We ran hybrid DFT (HSE06) on HMo₂NaP₄ (#11) and found that its calculated bandgap is 1.00 eV. We ran DD-r2SCANH with spin-orbit coupling on NaGaTe2 (Fdd2) and found that its calculated bandgap is 2.51 eV. We ran DFT (r2SCAN) on K₆O₇Si₂ (#14) and found that its calculated bandgap is 4.26 eV. We ran hybrid DFT (HSE06) on BI₃ (#194) and found that its calculated bandgap is 3.06 eV. When γ-O₂Te (#19) is calculated with DD-r2SCANH with spin-orbit coupling, the calculated bandgap is 5.17 eV. When O2Te (α, P41212) is measured, the optical gap is 3.75 eV. When orthorhombic Cu₂GeSe₃ is calculated with hybrid DFT (HSE06), the calculated bandgap is 0.11 eV. In experiments on it, the band gap is 0.8 eV (thermal gap). When Se₂Sn (#137) is calculated with HSE06+D3, the calculated bandgap is 1.15 eV. Experiment gives Se2Sn (1T layered hexagonal (trigonal), P-3m1) a band gap of 1.21 eV (77.6 K, scanning tunneling spectroscopy). We ran hybrid DFT (HSE06) on WMoO6 (P21/m) and found that its calculated bandgap is 0.00 eV. When NaCo2As2 (I4/mmm) is calculated with DFT (r2SCAN), the calculated bandgap is 0.00 eV. We ran r2SCAN+rVV10 on Cl₅Cs₂IPd (#107) and found that its calculated bandgap is 0.62 eV. When hexagonal NiO₃Sr is calculated with hybrid DFT (HSE06), the calculated bandgap is 3.04 eV. When Lu2O2Se (P-3m1) is calculated with DD-RSH-CAM with spin-orbit coupling, the calculated bandgap is 3.33 eV. When C₆H₆N₄ (#2) is calculated with HSE06+D3, the calculated bandgap is 4.06 eV. When 1T-Se₂Ta is calculated with optB86b-vdW, the calculated bandgap is 0.00 eV. As measured, Se2Ta (2H, P63/mmc) has a band gap of 0 eV (a metal, no gap). We ran DFT (r2SCAN) on 2H-Se₂W and found that its calculated bandgap is 1.33 eV. Measurements on it find a band gap of 1.16 eV (single crystal, indirect, photocurrent spectroscopy). When Ca3CrN4 (P-421c) is calculated with GW (G0W0 from r2SCAN), the calculated bandgap is 2.35 eV.